According to r2SCAN meta-GGA, Mg4SnSb [P4/mmm] has an atomic volume of 26.2 Å³ per atom.
At the r2SCAN meta-GGA level, Ba2AcNbO6 [R-3, no. 148] shows an atomic volume of 16.8 Å³ per atom.
According to r2SCAN meta-GGA, Ho3Rh9Sn3Si2 [P-62m, no. 189] has an absorptive part of the interband relative permittivity at 0.5 eV of 55, an absorptive part of the interband relative permittivity at 0.75 eV of 38, an absorptive part of the interband relative permittivity at 1 eV of 45, an absorptive part of the interband relative permittivity at 1.25 eV of 37, an absorptive part of the interband relative permittivity at 1.5 eV of 25 and an absorptive part of the interband relative permittivity at 2 eV of 20.
According to r2SCAN+U+rVV10, LiCoCl3 [P2_1/m, no. 11] has a calculated bandgap energy of 3.48 eV.
At the HSE06 hybrid DFT level, LiBF4·H2O [Pnna, no. 52] shows a calculated smallest direct gap of 9.42 eV and a calculated band gap including spin-orbit coupling of 9.42 eV.
According to r2SCAN meta-GGA, MgSi16O32 [P2/m, no. 10] has an electron effective mass along the b axis of 0.96 m_e, an electron effective mass along an axis tilted 4 degrees from [10−1] of 1.4 m_e and an electron effective mass along an axis tilted 3 degrees from [101] of 2.3 m_e.
According to r2SCAN+rVV10, Rb2LiEuBr6 [Fm-3m] has an EFG Vzz (Rb) of -0.198 ×10²¹ V/m², a quadrupole asymmetry parameter for rubidium of 0.00, a magnitude of the Rb quadrupole coupling constant of 0.638 MHz, a maximum rubidium nuclear quadrupole resonance (NQR) frequency of 0.319 MHz, an EFG Vzz (Li) of 0.00 ×10²¹ V/m² and an EFG Vzz (Br) of 9.05 ×10²¹ V/m².
At the r2SCAN meta-GGA level, CsAg2HfF8 [C2/m, no. 12] shows an effective DOS Nv (T = 300 K) of 3.1e+20 per cm³, a separation of the two highest valence bands in the VBM spin channel of 0.77 eV and an absolute energy difference between the majority- and minority-spin VBMs of 0.31 eV.
According to HSE06 hybrid DFT, Li4MnH6 [Im-3m, no. 229] has a calculated bandgap energy of 2.66 eV.
According to r2SCAN+U, Ni2CoV3(PO4)6 [P1, no. 1] has a valence band edge splitting ΔEv between spin channels of 0.59 eV and a CBM offset between the two spin channels of 0.00 eV.
At the r2SCAN meta-GGA level, Rh3Si2 [P-3m1, no. 164] shows an elastic stiffness constant C11 of 373 GPa, an elastic stiffness constant C12 of 164 GPa, an elastic stiffness constant C13 of 173 GPa, an elastic stiffness constant C33 of 284 GPa, an elastic stiffness constant C44 of 121 GPa and an elastic stiffness constant C14 of -29.9 GPa.
At the r2SCAN meta-GGA level, CaInAl [P-6m2, no. 187] shows an average Bader charge of Ca of 1.32 e, an average Bader charge of In of -1.42 e and an average Bader charge of Al of 0.10 e.
According to r2SCAN meta-GGA, CoIrPt [I4mm, no. 107] has an absorptive part of the interband relative permittivity at 3 eV of 14 and an absorptive part of the interband relative permittivity at 5 eV of 6.3.
According to r2SCAN+rVV10, Cs2MgTe2 [Ibam, no. 72] has an average atomic basin volume of cesium from Bader analysis of 42.8 Å3, an average atomic basin volume of magnesium from Bader analysis of 7.4 Å3 and an average atomic basin volume of tellurium from Bader analysis of 61.9 Å3.
At the r2SCAN+rVV10 shifted to the HSE06 gap level, Sr3SnTe4 [P4/mmm] shows a no(589 nm) of 2.14 and a refractive index n in the crystallographic c direction at λ = 589 nm of 3.10.
At the r2SCAN meta-GGA level, Gd5Ga3 [P4/ncc, no. 130] shows a worst-axis resistivity scaling figure of merit ρ0 × λ of 137 ×10⁻¹⁶ Ω m².
According to r2SCAN meta-GGA, CoNi2Sn4 [C2/m, no. 12] has a worst-axis resistivity scaling figure of merit ρ0 × λ of 26.4 ×10⁻¹⁶ Ω m².
According to r2SCAN+rVV10, Tl2Bi2NpS6 [C2/m, no. 12] has a conduction-band effective mass 6° off the bc-plane normal of 3.9 m_e, an electron effective mass along the b axis of 4.1 m_e and a conduction-band effective mass at 6° from the c axis of 12 m_e.
At the r2SCAN+rVV10 level, La6P2Te3Se [C2/m] shows a worst-axis resistivity scaling figure of merit ρ0 × λ of 46.4 ×10⁻¹⁶ Ω m².
At the r2SCAN meta-GGA level, La2Fe2Ga [Immm, no. 71] shows a calculated bandgap energy of 0.00 eV.
According to r2SCAN meta-GGA, ScNi8P2 [C2/m, no. 12] has a Sc 3d partial density of states at the Fermi level per eV per Sc atom of 0.43, a Ni 3d partial density of states at the Fermi level per eV per Ni atom of 0.69 and a P 3p partial density of states at the Fermi level per eV per P atom of 0.28.
According to r2SCAN+rVV10, Ba2GaSbO [P2_1/m, no. 11] has a dNN(Ga–O) of 1.90 Å, a dNN(Ba–O) of 2.52 Å and a dNN(Ga–Sb) of 2.92 Å.
According to r2SCAN meta-GGA, Sr5Si3 [I4/mcm, no. 140] has a Si–Si nearest-neighbor distance of 2.45 Å and a dNN(Sr–Si) of 3.27 Å.
According to r2SCAN meta-GGA, CaLa3Ga4 [P4/mmm, no. 123] has an ε1 at 633 nm of -4.3 and an imaginary part of the relative permittivity at 633 nm of 30.
At the r2SCAN meta-GGA level, Y3MgAg3In2 [Amm2, no. 38] shows an unscreened intraband plasma energy of 3.71 eV, a lowest principal unscreened plasma frequency of 2.76 eV, a lowest plasmon energy of 11.83 eV, a plasmonic figure of merit −ε′/ε″ at 633 nm of 0.27, a total solar absorptance of an opaque surface of 41 % and a T_vis of a 10 nm film of 28 %.
According to r2SCAN+rVV10 shifted to the HSE06 gap, Ba2MnScS5 [Cmc21] has a n(0) of 2.78, a high-frequency relative permittivity of 7.74, a real refractive index (589 nm) of 2.22, a birefringence Δn at long wavelengths of 0.338, a Δn(589 nm) of 0.660 and a direct absorption edge (α = 1 μm⁻¹) of 1.07 eV.
According to r2SCAN shifted to the HSE06 gap with spin–orbit coupling, Rb4TlF5 [I4, no. 79] has a n(0) of 1.57, a high-frequency relative permittivity of 2.46, a real refractive index (589 nm) of 1.59, a birefringence Δn at long wavelengths of 0.005, a Δn(589 nm) of 0.007 and a νd of 38.
According to r2SCAN meta-GGA, HfZr2Si2 [P4/mbm, no. 127] has an unscreened intraband plasma energy of 3.37 eV, a lowest principal unscreened plasma frequency of 3.13 eV, a lowest plasmon energy of 17.80 eV, a total solar absorptance of an opaque surface of 48 %, a T_vis of a 10 nm film of 26 % and a width of the hyperbolic region of 0.00 eV.
At the r2SCAN meta-GGA level, Eu2GeS4 [P2_1, no. 4] shows a S 3p orbital occupancy per atom of 4.6 and a centroid of the occupied S 3p PDOS (E_VBM = 0) of -4.19 eV.
According to r2SCAN meta-GGA, TiNbN2 [P4/mmm] has a plasma frequency of 9.28 eV, a vF,rms of 8.79 ×10⁵ m/s, a ρ0λ product of 5.13 ×10⁻¹⁶ Ω m², a lowest free-carrier plasma energy of 9.28 eV, a maximum plasma frequency of 9.29 eV and a ρλ product along the best axis of 5.08 ×10⁻¹⁶ Ω m². In experiments on Ti0.5Nb0.5N (alloy, Fm-3m), the plasma energy is 8.67 eV (film, ellipsometry).
According to r2SCAN meta-GGA, Ca3MgGa3 [Cmcm, no. 63] has a colour parameter L* of 85, an a* (CIELAB colour) of -2, a CIELAB b* of 11 and a C* of 11.
At the r2SCAN+rVV10 level, ZrTiTe3 [Cmc21] shows an average Bader charge of Zr of 1.64 e, an average Bader charge of Ti of 1.32 e and an average Bader charge of Te of -0.99 e.